Calculated properties

NbWSe4 [P-6m2], +3.6% biaxial strain in the (0001) plane, other dimensions held; DFT-LDA; density of states within about 0.2 eV of the Fermi level 0.495 states/eV per atom
cubic NaO3Ta; HSE06@PBE; calculated smallest direct gap 4.804 eV [experiment: NaO3Ta (perovskite, Pnma): band gap 4.0 eV (powder, solid-state synthesis at 850 °C)]
rock-salt FNa; DFT-LDA; lattice constant a 4.523 Å; density 3.014 g/cm³; mean distance to the nearest neighbour 2.261 Å [experiment: a = 4.61 Å (rocksalt), density 2.79 g/cm³ (293 K)]
tetragonal BiLaOS2, +1.5% uniaxial strain along [110]; r2SCAN+rVV10; calculated smallest direct gap 1.100 eV [experiment: unstrained BiLaOS2 (layered BiS2-type, P4/nmm): band gap 1.1 eV (ceramic, 300 K, ultraviolet photoemission)]